First-principles data

At the DFT-r2SCAN level, I8Na6Pd [Fm-3m] shows a formation energy of -1.2 eV per atom.
According to DFT-HSE06, InKSe2 [R-3m] has a calculated band gap of 2.0 eV. Measurements on InKSe2 (C2/c) find a band gap of 2.71 eV (film, UV/visible spectroscopy).
According to DFT-r2SCAN, Os8PdW [Amm2] has a calculated band gap of 0.0 eV.
According to r2SCANh, BiO6Rb2Ta [Fm-3m] has a calculated band gap of 1.7 eV.
According to DFT-r2SCAN, NaTmPt4 [F-43m] (remark: 4f moments left out) has a magnetic moment of 0.0 μB per atom.
At the r2SCAN+rVV10 level, InS2Ta [P-3m1] shows a magnetic moment of 0.0 μB per atom.
At the DFT-r2SCAN level, rhombohedral CsGeI3 shows an electronic permittivity of 6.82.
According to DFT-r2SCAN, AlGeSe [R-3m] has an electronic permittivity by r2SCAN of 7.57.
At the PBE force theorem, Monte Carlo level, Cl6MnRu [C2/c] (transition: Curie) shows a Curie temperature by the force theorem of 205 K.
According to DFT-PBE, MnV2O6 [I4122] has a volume of 36 Å³ per atom. Experiment gives MnV2O6 (C2/m) a volume of 11.39 Å³/atom (diffraction).
According to DFT-r2SCAN, GeLiNaO3 [C2/m] has a volume of 9 Å³ per atom.
At the DFT-HSE06 level, BeCaO2 [P3121] shows a calculated band gap of 6.9 eV.
According to DFT-r2SCAN, Be3Si3Ti4 [Amm2] has a density of 3.80 g/cm³, a cohesive energy of 4.98 eV/atom and a states at Fermi level of 0.41 per eV per atom.
At the a learned potential, which relaxed it where DFT didn't level, KO6Ti2Zr [Pmc21] shows a volume, as a learned potential alone relaxes it of 11.16 Å³ per atom, a formation energy, as a learned potential alone relaxes it of -3.150 eV per atom and an energy above rivals, as a learned potential alone relaxes it of 83 meV per atom.
According to r2SCAN+rVV10, Cl6Cs2Sb [Fm-3m] has a density of 3.66 g/cm³, an energy above competing phases of -22 meV/atom, a cohesive energy of 3.06 eV/atom and a states at Fermi level of 0.47 per eV per atom.
At the DFT-PBE level, BCr2O5 [C2/c] shows a volume of 9 Å³ per atom.
At the r2SCAN+U level, Na5Co7F24 [P-1] shows a calculated least direct gap of 0.81 eV.
According to DFT-PBEsol, Cu9Li5S9 [P3m1] has a formation energy of -0.6 eV per atom.
At the r2SCAN+rVV10 level, DyLiS2 [R-3m] shows a formation energy of -2.1 eV per atom.
At the r2SCAN+U level, Cl4MnRb [P4/mmm] shows a magnetic moment of 0.7 μB per atom.
At the r2SCAN linear response, mean field level, F4RbV [P4/mmm] shows a mean-field Néel temperature by linear response of 91 K.
At the r2SCAN+D4 level, (SOF3)(BF4) [R3m] shows a formation energy of -2.2 eV per atom.
At the DFT-PBEsol level, NpPt15Al4 [P4/mmm] (remark: the magnetic order is undecided) shows a magnetic moment of 0.0 μB per atom.
According to r2SCAN+rVV10 with independent particles and HSE06's gap, where absorption reaches 1 per μm, FH2Lu3O3 [P42mc] (gap: HSE06, wavelength: 589, thickness: 500) (remark: by direct transitions alone, 0.60 eV above the indirect gap) has a photon energy at which absorption reaches 1 per μm of 5.64 eV.
At the DFT-HSE06 level, CsORb [P21/m] shows a calculated least direct gap of 2.77 eV.
According to r2SCAN+rVV10, BiCd3Te5Tl [R3m] has a volume of 35 Å³ per atom.
According to DFT-PBE, Ba2EuNbO6 [Fm-3m] has a magnetic moment of 0.6 μB per atom.
According to DFT-PBE, Fe4MnSi2V [I41/amd] has a formation energy of -0.4 eV per atom.
At the r2SCAN+rVV10 level, F6FeNaPd [R3] shows a magnetic moment of 0.3 μB per atom.
According to r2SCAN+rVV10, AuCuS3Se [P21/m] has a magnetic moment of 0.0 μB per atom.
At the DFT-r2SCAN level, AgK2Sb [Cmcm] shows a density of 3.73 g/cm³, an energy above competing phases of -28 meV/atom and a cohesive energy of 2.29 eV/atom.
At the DFT-r2SCAN level, ScIrZn2 [Fm-3m] shows a density of 10.19 g/cm³, a cohesive energy of 4.05 eV/atom and a states at Fermi level of 0.58 per eV per atom.